DFT results

Sr2NI (R-3m) | HSE06 | crystallographic density Dx 4.874 g/cm^3 | average nearest-neighbor distance 2.856 Å | unit-cell edge length a 4.002 Å | unit-cell edge length c 23.30 Å | mean N-site bond distance (CN = 6) 2.656 Å [measured: a = 4.01, c = 23.114 Å (diffraction)]
CO2 (P42/mnm), started as P42/mnm | rVV10 | volume per atom 14.0 A^3/atom [measured: CO2 (Pa-3): volume 14.82 Å³/atom (150 K, diffraction)]
ordered Hf0.25Ti0.75O2 (Immm) | r2SCAN | directionally averaged hole effective mass (harmonic mean) 2.293 m_0
intermetallic Cd2PtSn (Cmc21), under uniaxial strain of -0.5% in the [001] direction | r2SCAN | volume per atom 21.0 A^3/atom
intermetallic TaSn2 (Fddd) | r2SCAN | near-Fermi-level density of states (DOS, window half-width ≈ 0.4 eV) 0.475 states/eV per atom
Mg5SSeTe3 (R3m), -1.2% uniaxial strain along [1-100] | LAK | calculated Eg 2.44 eV
barium strontium magnesium telluride BaSr2MgTe4 (P2/m) | PBEsol | directionally averaged hole effective mass (harmonic mean) 0.299 m_0 | Hill-averaged shear modulus GH 19.87 GPa | E_VRH 50.51 GPa | ν (Hill average) 0.271 | aggregate compressional wave velocity VP 3.563 km s⁻¹
hexagonal zinc metatitanate, under uniaxial strain of -1% in the [0001] direction | revTPSS | me* 3.13 m_0
PbGeSi4N8 (I-4), +4.5% shear deformation between [100] and [001] | PBEsol (remark: doubtful) | directionally averaged hole effective mass (harmonic mean) 1.371 m_0
Cu2Sn (P63/mmc) | LAK (remark: doubtful: it includes the strain energy of another functional's geometry) | ΔHf 0.27 eV/atom
C14H24N2NiO15P4 (C2/c) | mBEEF | largest atomic spin magnetic moment 1.681 μB
LaRuSbO6 (P312) | PBEsol+DMFT | largest persistent d-electron local moment in the paramagnet 1.729 μB | maximum short-time (τ = 0) d-shell moment 2.075 μB
sodium tantalum selenide Na3TaSe4 (I-42m) | GAM | calculated Eg 2.19 eV
Ga3PAsSb (P3m1), ordered P3m1 structure with 33% unlike-atom pairs | PBEsol | volume per atom 23.7 A^3/atom
lithium zirconium tin oxide Li8ZrSnO8 (Amm2) | HSE06 | ΔHf -2.23 eV/atom
TiO2-II (Pbcn) | GFN1-xTB (tight binding) | volume per atom 9.2 A^3/atom [measured: TiO2 (P42/mnm): volume 10.39 Å³/atom (300 K, diffraction)]